DFT results

Task: estimate the GGA-PBEsol result for Ag2GeSeS2 in Cmc21.
Answer: magnetic moment per atom 0.00 μB/atom

Task: estimate the r²SCAN result for the (1 1 1) surface of KB$_{6}$ in Pm$\bar{3}$m.
Answer: surface formation energy 1.49 J/m^2

Q: What does r²SCAN give for the (11-20) surface of ScNi6Ge4 in R-3m?
A: The surface formation energy is 1.36 J/m^2.

Task: estimate the r²SCAN result for Mg$_{7}$NiO$_{8}$ in P4/mmm.
Answer: crystal density 4.00 g/cm3, formation energy with respect to competing phases 2 meV per atom and cohesive energy 5.21 eV per atom

Task: estimate the r²SCAN result for Ba$_{2}$As$_{2}$O$_{7}$ in P$\bar{1}$.
Answer: bulk modulus B$_{0}$ 45 GPa

Q: What does HSE06 with spin-orbit coupling where it matters, averaged at 300 K, over all directions give for Ag$_{2}$HgGeTe$_{2}$Se$_{2}$ in C2?
A: The ⟨m$_{h}$*⟩ (HSE06) is 0.39 m_e.

Task: estimate the r²SCAN result for ZnSnF6 in R-3.
Answer: magnetic moment per atom 0.00 μB/atom

Task: estimate the r2SCAN+rVV10 result for Cd$_{5}$OS$_{4}$ in I$\bar{4}$.
Answer: mean atomic volume 22.9 Å³/atom

Q: What does r²SCAN give for AgPt$_{5}$Se$_{8}$ in F$\bar{4}$3m?
A: The magnetic moment per atom is 0.00 μB/atom.

Task: estimate the HSE result for CsTmSiS4 in P212121, no. 19.
Answer: mean atomic volume 26.9 Å³/atom
In experiments on it, the volume is 26.38 Å³/atom (diffraction).

Q: What does HSEsol give for Cs2HgIBr3 in P21/m?
A: The ΔH$_{f}$ is -1.35 eV per atom.

Q: What does r²SCAN give for an interstitial chlorine atom in L12 Cu$_{3}$Al?
A: The binding energy for single-Cl insertion is -4.07 eV, the ΔV on adding one Cl atom is 30.1 Å³ and the Δμ$_{tot}$ of the cell upon incorporation of a single Cl atom is 0.00 μB.

Q: What does r2SCAN+rVV10 give for W$_{2}$N in P6$_{3}$/mmc?
A: The bulk modulus B$_{0}$ is 382 GPa.

Q: What does r2SCAN+rVV10 give for the (001) surface of As2Se2S in Pnma?
A: The surface formation energy is 0.33 J/m^2.

Task: estimate the r²SCAN result for BiPtS in P2$_{1}$3.
Answer: ΔH$_{f}$ -0.36 eV per atom

Q: What does r²SCAN give for Y$_{16}$Hf$_{15}$AsO$_{56}$ in R$\bar{3}$m?
A: The crystal density is 7.40 g/cm3, the formation energy with respect to competing phases is 55 meV per atom and the cohesive energy is 7.41 eV per atom.

Task: estimate the r²SCAN result for the (1 0 0) surface of Ruddlesden-Popper Ca$_{3}$Ru$_{2}$O$_{7}$.
Answer: energy of hydrogen adsorption with the regularized-restored SCAN (r²SCAN) functional -0.428 eV, energy of adsorption of CO (r²SCAN meta-GGA) -0.72 eV and ΔE(H*) − ΔE(CO*) computed with r2SCAN 0.29 eV

Q: What does r²SCAN give for RbPtSi in Cmce?
A: The rigidity modulus is 19 GPa and the E-modulus is 50 GPa.

Task: estimate the GGA-PBEsol result for CaPd$_{2}$As$_{2}$ in I4/mmm (compare: mixture).
Answer: volume V from the PBE functional revised for solids (PBEsol) 18.55 Å³/atom and E$_{f}$ (PBEsol) -0.767 eV per atom

Q: What does HSE give for Mg$_{6}$Se$_{5}$S in C2/m?
A: The magnetic moment per atom is 0.00 μB/atom.

Task: estimate the r²SCAN result for InZr$_{4}$N$_{3}$ in P6$_{3}$/mmc.
Answer: elongation of the crystal's equilibrium form 1.08, flatness of the Wulff construction 1, largest {hkl} Wulff area fraction 45 %, Wulff-averaged surface energy 1.84 J/m^2, formation energy ΔE$_{f}$ for a 5 nm crystallite -1.375 eV per atom and sphericity (Wulff construction) 0.94

Q: What does r²SCAN give for TmHg in Pm$\bar{3}$m?
A: The rigidity modulus is 33 GPa and the E-modulus is 87 GPa.

Task: estimate the r²SCAN result for Mg$_{5}$Ag$_{4}$ in P6$_{3}$/mcm.
Answer: crystal density 5.45 g/cm3, formation energy with respect to competing phases 37 meV per atom, cohesive energy 2.38 eV per atom and N(E$_{F}$) 0.23 per eV per atom

Task: estimate the r²SCAN result for Ba$_{4}$Au$_{7}$SbF$_{32}$ in P1.
Answer: ΔH$_{f}$ -2.20 eV per atom